Computed values

Formula; Space group; Functional; Volume [Å³ per atom]; measured
Si₂Ge₃C₇; Cm; GGA-PBEsol; 11; -
CuCo2S4; Fd-3m; PET-OMat-S (machine-learned potential); 15; volume = 15.14 Å³/atom (diffraction)
Ta₃WN₄; Imm2; GGA-PBEsol; 10; -
NiPd2Co; P-6m2; PET-OMat-S (machine-learned potential); 13; -
GaAlP₂; R3m; GGA-PBEsol; 20; -
silicon dioxide; Pna2₁; MACE-MPA-0 (machine-learned potential); 16; SiO2 (P3221): volume = 12.56 Å³/atom (298 K, diffraction)
HfSnC₂; Cm; GGA-PBE; 16; -
InGaSe₂; R3m; DFT-LDA; 25; -
SrZrO3; P4/mbm; MACE-MPA-0+D3(BJ) (machine-learned potential); 14; SrZrO3 (Pnma): volume = 13.79 Å³/atom (diffraction)
LiScSe2; R3m; GGA-PBEsol; 26; -
NiAgAl2; R3m; GGA-PBE; 15; -
BaSnF4; P4/nmm; PET-OMat-S+D3(BJ) (machine-learned potential); 17; -